Within PET-OMat-S (machine-learned potential), Nb2IrCo5 (Amm2) (remark: without LO-TO splitting) is found to have a highest phonon wavenumber at q = 0 (without LO–TO splitting) of 261 cm⁻¹.
Within PBEsol, Cu2ZrP2 (P-3m1) (+1.5% uniaxial strain along [0001]) (remark: without LO-TO splitting) is found to have a highest phonon wavenumber at q = 0 (without LO–TO splitting) of 348 cm⁻¹.
Within r2SCAN, Ga3AlPAs3 (R3m) (-1.2% biaxial strain in the (11-20) plane) (remark: without LO-TO splitting) is found to have a highest phonon wavenumber at q = 0 (without LO–TO splitting) of 394 cm⁻¹.
Within PBEsol, Al8NP7 (P-4m2) (remark: without LO-TO splitting) is found to have a highest phonon wavenumber at q = 0 (without LO–TO splitting) of 537 cm⁻¹.
Within r2SCAN, wurtzite InN (P63mc) (-0.8% uniaxial strain along [11-20]) (remark: without LO-TO splitting) is found to have a highest phonon wavenumber at q = 0 (without LO–TO splitting) of 576 cm⁻¹. Experimentally, InN (F-43m) has a highest zone-centre phonon of 457 cm⁻¹ (film, Raman scattering).
Within r2SCAN, In4HgSeTe2 (P2/m) (at 4 GPa) (remark: without LO-TO splitting) is found to have a highest phonon wavenumber at q = 0 (without LO–TO splitting) of 144 cm⁻¹.
LaRh2B2O (I4/mmm) was studied in r2SCAN (remark: without LO-TO splitting), where its highest phonon wavenumber at q = 0 (without LO–TO splitting) equals 605 cm⁻¹.
NbHfAl (Imma) was studied in HSE06 (remark: without LO-TO splitting), where its highest phonon wavenumber at q = 0 (without LO–TO splitting) equals 467 cm⁻¹.
Sr2Fe2OS2Cl2 (I4/mmm) (+2% uniaxial strain along [001], other dimensions held) was studied in PBEsol (remark: without LO-TO splitting), where its highest phonon wavenumber at q = 0 (without LO–TO splitting) equals 353 cm⁻¹.
Ca2Cu4Te3Se (Cm) was studied in PBEsol (remark: without LO-TO splitting), where its highest phonon wavenumber at q = 0 (without LO–TO splitting) equals 205 cm⁻¹.
Within PBEsol, chalcopyrite magnesium silicon arsenide (I-42d) (remark: without LO-TO splitting) is found to have a highest phonon wavenumber at q = 0 (without LO–TO splitting) of 389 cm⁻¹.
Within r²SCAN+rVV10, ruthenium tribromide (C2/m) (remark: without LO-TO splitting) is found to have a highest phonon wavenumber at q = 0 (without LO–TO splitting) of 242 cm⁻¹.
hafnium monosulfide (P6_3/mmc) was studied in HSE06 (remark: without LO-TO splitting), where its highest phonon wavenumber at q = 0 (without LO–TO splitting) equals 323 cm⁻¹.
Within PET-OMat-S+D3(BJ) (machine-learned potential), Co2SbAsS2 (P21) (+2% uniaxial strain along [001]) (remark: without LO-TO splitting) is found to have a highest phonon wavenumber at q = 0 (without LO–TO splitting) of 383 cm⁻¹.
Within PBEsol, CdTaN2 (P4/mmm) (remark: without LO-TO splitting) is found to have a highest phonon wavenumber at q = 0 (without LO–TO splitting) of 536 cm⁻¹.
Within PBEsol, MoPt (Pmma) (-1.6% biaxial strain in the (010) plane) (remark: without LO-TO splitting) is found to have a highest phonon wavenumber at q = 0 (without LO–TO splitting) of 241 cm⁻¹.
MoPt3Al2 (P4/mmm) was studied in r2SCAN (remark: without LO-TO splitting), where its highest phonon wavenumber at q = 0 (without LO–TO splitting) equals 356 cm⁻¹.
Co3Ge2 (R-3m) was studied in r2SCAN (remark: without LO-TO splitting), where its highest phonon wavenumber at q = 0 (without LO–TO splitting) equals 347 cm⁻¹.
Within PBEsol, K2NaH2F (Cm) (-1.2% biaxial strain in the (001) plane) (remark: without LO-TO splitting) is found to have a highest phonon wavenumber at q = 0 (without LO–TO splitting) of 887 cm⁻¹.
InGa5AlSb7 (R3m) was studied in PET-OMat-S+D3(BJ) (machine-learned potential) (remark: without LO-TO splitting), where its highest phonon wavenumber at q = 0 (without LO–TO splitting) equals 324 cm⁻¹.
lead(II) metasilicate (Pm-3m) was studied in PBEsol (remark: without LO-TO splitting), where its highest phonon wavenumber at q = 0 (without LO–TO splitting) equals 552 cm⁻¹.
Within r2SCAN, NbMoSi4 (C2/m) (at 3 GPa) (remark: without LO-TO splitting) is found to have a highest phonon wavenumber at q = 0 (without LO–TO splitting) of 402 cm⁻¹.
V6IrGa (Pm-3) was studied in PET-OMat-S (machine-learned potential) (remark: without LO-TO splitting), where its highest phonon wavenumber at q = 0 (without LO–TO splitting) equals 315 cm⁻¹.
Within r2SCAN, LuN (F-43m) (remark: without LO-TO splitting) is found to have a highest phonon wavenumber at q = 0 (without LO–TO splitting) of 476 cm⁻¹. As measured, LuN (Fm-3m) has a highest zone-centre phonon of 273 cm⁻¹ (film, far-infrared FTIR).
Sc3Ni2Zn (P4/mmm) (+2.4% biaxial strain in the (100) plane, other dimensions held) was studied in r2SCAN (remark: without LO-TO splitting), where its highest phonon wavenumber at q = 0 (without LO–TO splitting) equals 253 cm⁻¹.
Pb4CdS3Se2 (I4mm) was studied in r2SCAN (remark: without LO-TO splitting), where its highest phonon wavenumber at q = 0 (without LO–TO splitting) equals 221 cm⁻¹.
CaCdZn2S4 (Amm2) (-1.5% uniaxial strain along [100]) was studied in PBEsol (remark: without LO-TO splitting), where its highest phonon wavenumber at q = 0 (without LO–TO splitting) equals 327 cm⁻¹.
Within HSE06, HfSn2PtS8 (C2/m) (+1.5% biaxial strain in the (100) plane) (remark: without LO-TO splitting) is found to have a highest phonon wavenumber at q = 0 (without LO–TO splitting) of 342 cm⁻¹.
Within r2SCAN, Ga3AlP3N (R3m) (remark: without LO-TO splitting) is found to have a highest phonon wavenumber at q = 0 (without LO–TO splitting) of 594 cm⁻¹.
IrCu8 (I4/mmm) (+1.5% uniaxial strain along [110]) was studied in PBEsol (remark: without LO-TO splitting), where its highest phonon wavenumber at q = 0 (without LO–TO splitting) equals 243 cm⁻¹.
HfRuCoZn (F-43m) was studied in PBEsol (remark: without LO-TO splitting), where its highest phonon wavenumber at q = 0 (without LO–TO splitting) equals 200 cm⁻¹.
C2F6S (P2_1/m) (at 3 GPa) was studied in rVV10 (remark: without LO-TO splitting), where its highest phonon wavenumber at q = 0 (without LO–TO splitting) equals 1781 cm⁻¹.